First-principles data

cubic yttrium platinum bismuthide [F$\bar{4}$3m, #216] by PBEsol -> speed of sound (longitudinal, polycrystalline) 3.786 km/s, shear sound speed (polycrystalline) 2.022 km/s, Debye characteristic temperature from elastic data 231.6 K [measured: Debye temperature = 222 K (single crystal, calorimetric, relaxation calorimetry)]
cubic Sc$_3$AlSi [Pm$\bar{3}$m, #221] by PBE -> speed of sound (longitudinal, polycrystalline) 6.716 km/s, shear sound speed (polycrystalline) 3.972 km/s, Debye characteristic temperature from elastic data 450.6 K